CO$_2$-I was studied in r2SCAN, where its ion-clamped dielectric constant (r²SCAN) equals 2.02.

Within RPBE, the (001) surface plane of NbMoO$_4$ in P2$_1$, monoclinic (slab: large) is found to have a ΔE_H (RPBE) of 0.13 eV.

RbCu2VS4 in Ama2 (start: r²SCAN) was studied in GW (G0W0 from r2SCAN), where its computed bandgap energy equals 2.02 eV. Experimentally, it has a band gap of 1.45 eV (optical measurement).

ordered Ge$_{0.05}$Si$_{0.95}$C in Pm, monoclinic was studied in DD-RSH-CAM, where its computed electronic band gap from the dielectric-dependent range-separated hybrid DD-RSH-CAM equals 3.28 eV.

Ba2Sr3O(O2)4 in C2/m was studied in r2SCAN, where its average volume per atom equals 15.7 Å3/atom.

Within the study of a defect (r2SCAN+rVV10, along one configuration coordinate), Ge replacing As (Ge$_{As}$) in As$_2$O$_3$ in P2$_1$, monoclinic is found to have a HR factor of the defect of 15.5 and an acceptor-related photoluminescence bandwidth (room temperature) of 0.67 eV.

Within r2SCAN, Sc2S3 in Fddd is found to have a density ρ of 2.89 g/cc, an E$_{compound}$ − E$_{competing}$ phases of -126 meV/atom and a crystal binding energy relative to isolated atoms of 5.58 eV/atom. In experiments on it, the density is 2.89 g/cm³ (Sc2S3 type, orthorhombic, 298 K) and the cohesive energy is 5.71 eV per atom (heats of formation).

double perovskite Sr$_2$CaWO$_6$ in P2$_1$/c, monoclinic was studied in r2SCAN, where its density ρ equals 5.93 g/cc and its crystal binding energy relative to isolated atoms equals 6.13 eV/atom.

Within rev-vdW-DF2, FrRbS in Pnma, orthorhombic is found to have an average volume per atom of 37.7 Å3/atom.

Within r2SCAN+rVV10, Hg$_2$Mo$_2$O$_7$ in P$\bar{1}$, triclinic is found to have an average volume per atom of 14.6 Å3/atom.

Within r2SCAN, Zr6In2C3Bi4 in C2/m is found to have a total magnetic moment per atom of 0.00 μB/atom.

Within optB86b-vdW, CuTe in P$\bar{3}$m1, trigonal (ISPIN = 1) is found to have a heat of formation of -0.01 eV/atom. In the lab, CuTe (Pmmn) shows a formation enthalpy of -6 kcal/mol (298 K).